When Pb2SeS in #166 is calculated with r²SCAN+rVV10, the ρ_calc is 7.91 g/cm^3, the decomposition energy (negative if stable) is 4 meV/atom and the E_coh per atom is 3.66 eV/atom.
When Cs2GeO2Se in #14 is calculated with HSE06, the calculated E_g^dir is 3.95 eV and the calculated energy gap including spin-orbit interaction is 3.85 eV.
When the (0001) surface of CaBi2Se4 in R-3m is calculated with r²SCAN+rVV10, the χ (semilocal DFT) is 4.68 eV and the ionization energy (IE) calculated with a semilocal XC functional is 5.75 eV.
We ran r²SCAN+rVV10 on mercury(II) bromide iodide (HgIBr) in #36 and found that its E_form is -0.43 eV/atom.
We ran PBEsol on ε-Cu3Sn in #59 and found that its bulk modulus B is 129 GPa. In the lab, it shows a bulk modulus of 113.8 GPa (ultrasonic pulse-echo).
We ran a hydrogen-like model (on r²SCAN's band mass) on a Sb substitutional on Th in Th2Se5 in #60 (remark: a hydrogen-like estimate) and found that its acceptor ionisation energy (E_A − E_V) is 0.00 eV and its trap depth of the deepest defect level, relative to the nearest band edge is 0.00 eV.
We ran r²SCAN+rVV10, averaged at 300 K on Ba2MgTi3O9 in P4/mmm and found that its ⟨m_h*⟩ is 2.19 m₀.
When CdIn4P4Se in #160 is calculated with G0W0 from r²SCAN, before the exciton, the calculated G₀W₀ quasiparticle gap (excitonic effects neglected) is 1.30 eV.
We ran the study of adsorption in HSE06+D4 (starting from r²SCAN's structures) on a (1 0 0)-oriented Hf4Co2In5 surface in #55 and found that its adsorption energy ΔE_O calculated with HSE06+D4 is -2.607 eV.
We ran PBEsol on CrB-type HfAl and found that its E_form is -0.40 eV/atom. Measurements on it find a formation enthalpy of -0.4135 eV/atom (direct synthesis calorimetry).
We ran r²SCAN+rVV10 on a (0 1 0)-oriented Co2Ni5 surface in #15 and found that its specific surface energy is 2.66 J m-2.
We ran r²SCAN+rVV10 on BiGa2Te3 in #71 and found that its V/N is 28.3 Å^3/atom.
We ran r2SCAN on Dy3Pt7Ge4 in C2/m and found that its rigidity modulus is 57 GPa and its Young's modulus E is 153 GPa.
When a (1 1 0)-oriented Pb2MgTeO6 surface in #225 is calculated with band alignment in G0W0 (on r²SCAN's bands) (remark: about 1.2 eV less on a face of like energy; the crystal distorts in a learned potential), the quasiparticle ionisation energy (IE) from G_0W_0 is 7.53 eV and the G0W0 electron affinity of the most stable surface is 2.83 eV.
When TaNi9Ge2 in #123 is calculated with r2SCAN, the E_form is -0.28 eV/atom.
We ran HSE06 on HgZn3S4 in #215 and found that its calculated band gap is 2.44 eV.
We ran the study of a defect in HSE06 (with r²SCAN+rVV10's lattice and size correction) on a Cu substitutional on Pb in massicot (lead(II) oxide) and found that its donor ionisation energy E_C − E_D calculated with HSE06 is 2.45 eV, its E_A − E_VBM of the defect (HSE06) is 2.27 eV and its HSE06-calculated depth ΔE of the deepest defect level from the closer of E_c and E_v is 0.72 eV.
When In3AlAs4 in #215 is calculated with r²SCAN+rVV10, the ρ_calc is 5.23 g/cm^3, the decomposition energy (negative if stable) is 8 meV/atom and the E_coh per atom is 3.40 eV/atom.
We ran r2SCAN on Zr6Rh7Al16 in Fm-3m and found that its bulk modulus B is 153 GPa.
We ran r2SCAN on SrPtSn in Pnma and found that its V/N is 24.4 Å^3/atom. In experiments on SrPtSn (Pnma), the volume is 23.97 Å³/atom (diffraction).
When Bi2SiSe4 in #166 is calculated with rev-vdW-DF2, the ρ_calc is 6.81 g/cm^3 and the decomposition energy (negative if stable) is 129 meV/atom.
We ran r2SCAN on a (0 1 0)-oriented Bi5O2S5 surface in #12 and found that its specific surface energy is 0.23 J m-2.
When gallium selenide (GaSe) in #139 is calculated with r²SCAN+rVV10, the ρ_calc is 6.13 g/cm^3, the decomposition energy (negative if stable) is 227 meV/atom, the E_coh per atom is 3.32 eV/atom and the density of states at the Fermi energy is 0.06 per eV per atom. Experiment gives GaSe (phase not stated) a density of 5.03 g/cm³ (298 K).
We ran r²SCAN+rVV10 on wolframite-type manganese molybdate and found that its E_form is -2.20 eV/atom. Measurements on MnMoO4 (monoclinic, C2/m) find a formation enthalpy of -2.0584 eV/atom (298 K).